Crystal	Space group	Theory	Remark	ω_max(Γ) [cm^-1]	experimental value
calcite-type ferric borate	R-3c	HSE	without LO-TO splitting	1248	-
YVO4	I41/amd	revTPSS	without LO-TO splitting	888	highest zone-centre phonon 891 cm⁻¹ (powder, FT-Raman)
WOCl4	I4	revPBE	without LO-TO splitting	1005	-
fluorite CdF2	Fm-3m	vdW-DF2	without LO-TO splitting	286	highest zone-centre phonon 315 cm⁻¹ (300 K, Raman scattering)
rhombohedral Bi2MnTe4 (manganese bismuth telluride)	R-3m	rVV10	without LO-TO splitting	140	-
β-MnS	F-43m	AM05	without LO-TO splitting	303	MnS (rock salt, Fm-3m): highest zone-centre phonon 185 cm⁻¹ (infrared reflectance)
Ti3AlC2	P63/mmc	LDA	without LO-TO splitting	685	highest zone-centre phonon 663 cm⁻¹ (by Raman scattering)
AgGaTe2	I-42d	HSE06+D3	without LO-TO splitting	218	-
double perovskite Ba2MgWO6	Fm-3m	r2SCAN0	without LO-TO splitting	850	highest zone-centre phonon 817 cm⁻¹ (ordered perovskite, nu1 mode of WO6 octahedron, Raman)
rutile zinc difluoride	P42/mnm	PBE0	without LO-TO splitting	513	highest zone-centre phonon 522 cm⁻¹ (rutile, single crystal, B2g mode)
3R-copper indium oxide	-	GGA-PBEsol	without LO-TO splitting	655	highest zone-centre phonon 678 cm⁻¹ (3-layer polytype, powder, Raman)
rock-salt LaS	Fm-3m	r²SCAN	without LO-TO splitting	258	-
CsCl-type cesium bromide	Pm-3m	AM05	without LO-TO splitting	55	highest zone-centre phonon 76.39 cm⁻¹ (measured phonon dispersion)
monoclinic LiV3O8 (lithium trivanadate)	P21/m	SCAN	without LO-TO splitting	1072	-
cryolite-type potassium hexafluoroyttrate	P21/c	r2SCAN+D3	without LO-TO splitting	469	-
zinc aluminate spinel	Fd-3m	r2SCANh	without LO-TO splitting	793	highest zone-centre phonon 758 cm⁻¹ (single crystal, Raman)